* CdSnPbCl6 [P312]: r²SCAN (remark: doubtful) hole mass (harmonic mean over directions) 0.908 m_e
* InGa2Sb3 [I-4m2]: PET-OMat-S (machine-learned potential) shear modulus (Hill average) 22.51 GPa, Young's modulus (Hill average) 56.86 GPa, elastic constant C11 72.81 GPa, elastic constant C12 15.87 GPa, elastic constant C13 30.64 GPa, elastic constant C33 60.29 GPa
* orthorhombic Sr2HfTiO6 [Pmm2], under biaxial strain of -1.5% in the (010) plane: PBEsol volume 12.6 Å³/atom
* trigonal Cd3ZnSe4 [P3m1], [11-20], [1-100] shear strain component = +4.5%: PBE mean distance to the nearest neighbour 2.602 Å, shortest distance from Se to its first shell of neighbours 2.487 Å, longest distance from Se to its first shell of neighbours 2.686 Å
* tetragonal TlLi2CuO2 [I4mm]: MACE-MPA-0 (machine-learned potential) lowest optical phonon at the zone centre (negative if imaginary) 12.88 cm⁻¹
* lithium fluoride, under uniaxial strain of +1% in the [001] direction, other dimensions fixed: HSE06@PBE theoretical smallest direct gap 10.93 eV; vs lab value: unstrained LiF (Fm-3m): band gap 13.6 eV (direct, at zone centre)
* LaYSc2O6 [P3m1]: SevenNet-l3i5 (machine-learned potential) (remark: without LO-TO splitting) highest zone-center phonon frequency 619 cm-1
* trigonal CaMn2S3 [P-3m1]: PET-OMat-S (machine-learned potential) elastic constant C44 36.87 GPa, Poisson's ratio (Hill average) 0.259, longitudinal speed of sound in a polycrystal 5.705 km/s, transverse speed of sound in a polycrystal 3.253 km/s, elastic Debye temperature 401.1 K
* orthorhombic scandium orthotantalate [Cmmm], under biaxial strain of -1.2% in the (001) plane: PBE longest distance from O to its first shell of neighbours 2.148 Å, strain normal to the (001) plane 0.711 %
* trigonal Ba3ZrSn2O9 [P-3m1]: r²SCAN (remark: without LO-TO splitting) highest zone-center phonon frequency 775 cm-1
* monoclinic TiNiGeSi [Pm], under biaxial strain of +0.8% in the (001) plane: MACE-MPA-0 (machine-learned potential) energy relative to the unstrained cell 0.853 meV/atom, mean in-plane stress, positive in tension 1.183 GPa
* tetragonal ZrHfN2 [P4/mmm], at the lattice parameters of ZrTiN2: r²SCAN theoretical band gap 0.00 eV
* tetragonal Pb2TiSnO6 [P4mm], under biaxial strain of -1% in the (001) plane: PBEsol lattice constant a 3.949 Å, lattice constant c 8.327 Å, density 8.656 g/cm³, mean distance to the nearest neighbour 2.065 Å, shortest distance from O to its first shell of neighbours 1.805 Å, longest distance from O to its first shell of neighbours 2.194 Å
* rhombohedral ScIn3O6 [R-3]: PBE mean electron effective mass 0.25 m_e
* hexagonal Zn3CdTe4 [P63mc]: MACE-MPA-0 (machine-learned potential) formation energy -0.49 eV/atom
* orthorhombic Nb3Ru6Co2Ni [Pmm2], under 4 GPa pressure: PBE longest distance from Ru to its first shell of neighbours 2.752 Å, change in volume -1.515 %
* CaSrCuO3 [Imm2]: PBE (remark: doubtful: it includes the strain energy of another functional's geometry) formation energy -2.06 eV/atom
* B20 cobalt monosilicide [P213]: AM05 volume 10.5 Å³/atom
* orthorhombic aluminum orthotantalate [Cmmm]: PBEsol theoretical smallest direct gap 1.810 eV
* B3PSb2 [P3m1]: SevenNet-0 (machine-learned potential) volume 16.4 Å³/atom
* tetragonal NbAl2 [I4/mmm]: PW91 density of states within about 0.2 eV of the Fermi level 0.719 states/eV per atom, mean Fermi velocity 4.474 10⁵ m/s
* HfSSe, sheet: PBEsol (remark: without LO-TO splitting) highest zone-center phonon frequency 310 cm-1
* tetragonal TaVSe5 [I4mm]: TPSS (remark: doubtful: it includes the strain energy of another functional's geometry) formation energy -0.22 eV/atom
* orthorhombic GaAl7 [Cmmm]: PBEsol density of states within about 0.2 eV of the Fermi level 0.415 states/eV per atom
* tetragonal MgZnSe2 [P-4m2], under biaxial strain of -0.5% in the (100) plane: LAK volume 25.0 Å³/atom
* Tl3AsSe2S [Cm]: HSE06@PBE theoretical smallest direct gap 0.778 eV
* β-trisilicon tetranitride [P63/m], under 4 GPa pressure: non-SCC DFTB (tight binding) (remark: without LO-TO splitting) highest zone-center phonon frequency 1185 cm-1; vs lab value: Si3N4 (P63/m) at ambient pressure: highest zone-centre phonon 1047 cm⁻¹ (Raman)
* rhombohedral La2FeAlO6 [R-3], under biaxial strain of +1.5% in the (0001) plane: PBEsol (remark: doubtful) net magnetic moment 0.29 μB/atom
* WMoS2Se2 [Pm], -4.5% biaxial strain in the (001) plane: PBE+D3(BJ) volume 17.2 Å³/atom
* orthorhombic BiSbTe3 [Immm]: r²SCAN formation energy -0.02 eV/atom
* β-tritin tetranitride: PBE (remark: doubtful) elastic constant C44 33.38 GPa, Poisson's ratio (Hill average) 0.355, Vickers hardness (empirical estimate) 5.201 GPa, longitudinal speed of sound in a polycrystal 5.187 km/s, transverse speed of sound in a polycrystal 2.458 km/s, elastic Debye temperature 319.3 K; vs lab value: Sn3N4 (Fd-3m): nanoindentation hardness 13 GPa (polycrystal, load 0.003 N, nanoindentation)
* trigonal CdHgZn2S4 [P3m1]: LDA volume 21.5 Å³/atom